{"compound": "monoclinic Ni₂CuTe₃", "space_group": "P2₁/m", "method": "r2SCAN+rVV10", "mean atomic volume [Å3/atom]": 21.1}
{"compound": "triclinic Ir₂CuBa₄O₉", "space_group": "P1", "method": "r²SCAN", "mean atomic volume [Å3/atom]": 15.3}
{"compound": "triclinic WPb₂F₈", "space_group": "P1̄", "method": "r2SCAN+U+rVV10", "mean atomic volume [Å3/atom]": 14.3}
{"compound": "triclinic C₂₁H₂₄O₁₁", "space_group": "P1", "method": "r2SCAN+rVV10", "mean atomic volume [Å3/atom]": 9.4}
{"compound": "tetragonal BiZn₃Au₄Ba₂", "space_group": "P4̄m2", "method": "r²SCAN", "mean atomic volume [Å3/atom]": 24.1}
{"compound": "Na2Ag2ThTe4", "space_group": "C2/m", "method": "r2SCAN+rVV10", "mean atomic volume [Å3/atom]": 29.4}
{"compound": "Fe2Ni", "space_group": "P-3m1", "method": "r²SCAN", "mean atomic volume [Å3/atom]": 11.5}
{"compound": "trigonal ZrGa₅Y₃O₁₄", "space_group": "P321", "method": "r²SCAN", "mean atomic volume [Å3/atom]": 12.3}
{"compound": "orthorhombic BeCdTe₂", "space_group": "Pmc2₁", "method": "r2SCAN+rVV10", "mean atomic volume [Å3/atom]": 28.0}
{"compound": "Th3Al2C2", "space_group": "I4/mmm", "method": "r²SCAN", "mean atomic volume [Å3/atom]": 21.1}
{"compound": "β′-Cu₄Ti", "method": "r²SCAN", "mean atomic volume [Å3/atom]": 12.3}
{"compound": "monoclinic PtLiK₃O₄", "space_group": "C2/c", "method": "r²SCAN", "mean atomic volume [Å3/atom]": 16.2}
{"compound": "Ba2Cu4Sb3As", "space_group": "P-4m2", "method": "r²SCAN", "mean atomic volume [Å3/atom]": 22.8}
{"compound": "monoclinic Zn₃Au₂Ni₂", "space_group": "C2/m", "method": "r²SCAN", "mean atomic volume [Å3/atom]": 13.7}
{"compound": "Mn2HfSnO6", "space_group": "R3", "method": "r2SCAN+U", "mean atomic volume [Å3/atom]": 11.9}
{"compound": "trigonal NbSc₂Ba₃O₉", "space_group": "P3̄m1", "method": "r²SCAN", "mean atomic volume [Å3/atom]": 14.2}
{"compound": "monoclinic ReK₂F₇", "space_group": "C2/c", "method": "r²SCAN", "mean atomic volume [Å3/atom]": 15.3}
{"compound": "rhombohedral Pd₂Si", "space_group": "R3̄m", "method": "r²SCAN", "mean atomic volume [Å3/atom]": 14.8, "experiment": "Pd2Si (P-62m): volume 13.94 Å³/atom (diffraction)"}
{"compound": "HfPtAl5", "space_group": "P4/mmm", "method": "r²SCAN", "mean atomic volume [Å3/atom]": 17.0}
{"compound": "monoclinic RuCe₄At₅", "space_group": "C2/m", "method": "r2SCAN+rVV10", "mean atomic volume [Å3/atom]": 38.9}
{"compound": "orthorhombic SiOF₂", "space_group": "Pnna", "method": "r2SCAN+rVV10", "mean atomic volume [Å3/atom]": 16.1}
{"compound": "monoclinic C₁₄H₁₂F₂O₈Zn", "space_group": "C2/c", "method": "r2SCAN+rVV10", "mean atomic volume [Å3/atom]": 9.3}
{"compound": "KSrCuF6", "space_group": "P312", "method": "r²SCAN", "mean atomic volume [Å3/atom]": 15.9}
{"compound": "Al2Te4O11", "space_group": "P21/c", "method": "r²SCAN", "mean atomic volume [Å3/atom]": 14.4}
{"compound": "orthorhombic Al₃Cu₃Zr₂Hf", "space_group": "Amm2", "method": "r²SCAN", "mean atomic volume [Å3/atom]": 16.4}
{"compound": "monoclinic Zn₄Pt₃Mg₂", "space_group": "C2/m", "method": "r²SCAN", "mean atomic volume [Å3/atom]": 14.8}
{"compound": "La2YAlN", "space_group": "P4/mmm", "method": "r2SCAN+rVV10", "mean atomic volume [Å3/atom]": 24.8}
{"compound": "hexagonal GaZrCu₂", "space_group": "P6₃/mmc", "method": "r²SCAN", "mean atomic volume [Å3/atom]": 15.1}
{"compound": "KFePO4", "space_group": "P21/c", "method": "r2SCAN+U", "mean atomic volume [Å3/atom]": 14.7}
{"compound": "orthorhombic PtLa₄Se₃", "space_group": "Cmmm", "method": "r2SCAN+rVV10", "mean atomic volume [Å3/atom]": 28.2}
{"compound": "NaGd2CuS4", "space_group": "Cmcm", "method": "r²SCAN", "mean atomic volume [Å3/atom]": 22.2}
{"compound": "BiCu(PO4)2", "space_group": "P21/m", "method": "r2SCAN+U", "mean atomic volume [Å3/atom]": 12.9}